Computed values

FeBe5 [F-43m]; DFT (PBE); bulk modulus 140 GPa
MnO2 [I4/m]; r2SCAN+U; bulk modulus 139 GPa [experiment: MnO2 (phase not stated): bulk modulus = 340 GPa (polycrystal, adiabatic, Birch-Murnaghan fit, initial density 4.31 g/cm3, shock-wave Hugoniot)]
Cl2RbTl [Fd-3m, #227]; r2SCAN meta-GGA; bulk modulus 19 GPa
rocksalt lead telluride; r2SCAN+rVV10; bulk modulus 45 GPa [experiment: bulk modulus = 39.8 GPa]
Bi2Mo [I4/mcm, #140]; r2SCAN meta-GGA; bulk modulus 100 GPa
BeCo2Fe [Fm-3m, #225]; r2SCAN meta-GGA; bulk modulus 197 GPa
AgNaS [Fddd, #70]; DFT (PBE); bulk modulus 31 GPa
BeO6SiTm2 [P2_1/c, #14]; DFT (PBE); bulk modulus 186 GPa
rocksalt protactinium monocarbide; r2SCAN meta-GGA; bulk modulus 180 GPa
KHg2TlAs2 [P21/m]; r2SCAN+rVV10; bulk modulus 45 GPa
NaSiH3 [R3m]; r2SCAN meta-GGA; bulk modulus 11 GPa
B12La3Si2 [Cmmm, #65]; r2SCAN meta-GGA; bulk modulus 156 GPa